| Crystal | Space group | Case | experiment | Functional | Remark | Highest optical phonon frequency at Γ [cm-1] |
|---|---|---|---|---|---|---|
| zinc-blende SiGe | F-43m | 2 GPa | Si0.5Ge0.5 (diamond-type random alloy, Fd-3m): highest zone-centre phonon 490 cm⁻¹ (film, 300 K, Raman scattering) | PBEsol | without LO-TO splitting | 419 |